First-principles data

DFT (PBEsol) gives the (10-10) face of trigonal IrRu2 (P-3m1) (4.7 Å thick film) (remark: doubtful) a density of states within about 0.2 eV of the Fermi energy of 1.334 states/eV per atom.
hybrid DFT (HSE06) gives Mg incorporated on the Be sublattice in tetragonal BeP2Si (I-42d) (substitution level 1/16) a computed maximum gap around the Fermi energy of 1.850 eV and a computed HOMO-LUMO gap of 1.850 eV.
HSEsol predicts that the (100) face of tetragonal CaNNiP (P4/nmm) (5.4 Å thick film) has a computed band gap of 0.0 eV.
DFT (r2SCAN) gives monoclinic Ga2ScSe6Y3 (Cm) an average nearest-neighbor distance around Sc (CN = 6) of 2.780 Å and an average nearest-neighbor distance around Ga (CN = 6) of 2.936 Å.
DFT (PBEsol) gives the (110) face of Heusler Pd2SnTi (Fm-3m) (6.8 Å thick film) a density of states within about 0.2 eV of the Fermi energy of 0.981 states/eV per atom.
DFT (r2SCAN) gives orthorhombic GeHfNi (Pnma) a lattice constant a of 6.490 Å, a b-axis lattice constant of 3.849 Å, a length of lattice vector c of 7.270 Å, a calculated density of 11.33 g cm⁻³, a mean NN distance of 2.505 Å and a shortest nearest-neighbor distance of 2.398 Å. In experiments on GeHfNi (Pnma), a = 6.5, b = 3.81, c = 7.29 Å (quoted from experiment, on the paper's own axes).
SevenNet-0 (machine-learned potential) predicts that tetragonal N5Nb3Ti2 (I4/mmm) has an elastic tensor component C44 of 64.45 GPa, a Poisson's ratio (Voigt–Reuss–Hill average) of 0.331, a vL (polycrystal) of 7.781 km s⁻¹, a polycrystalline transverse sound velocity of 3.909 km s⁻¹ and a Debye temperature from elastic wave velocities of 595.1 K.
DFT (r2SCAN) gives hexagonal BiN2Sc4Sn (P-6m2) a cell volume per atom of 17 Å^3/atom.
DFT (LDA) predicts that monoclinic In5MgNi6 (C2/m) has a density of states within about 0.4 eV of the Fermi energy of 0.545 states/eV per atom.
WC predicts that orthorhombic AsBaLa (Fmmm) has a density of states within about 0.4 eV of the Fermi energy of 0.986 states/eV per atom.
hybrid DFT (HSE06) gives the (110) surface of Ni2P2O7 (C2/m) (9.9 Å film) (remark: not the ground state) an ionization potential (IP) of 8.2 eV.
hybrid DFT (HSE06) gives the (100) face of tetragonal CoGdSi3 (I4mm) (6.0 Å thick film) a net spin moment of 1.6 μ_B/atom.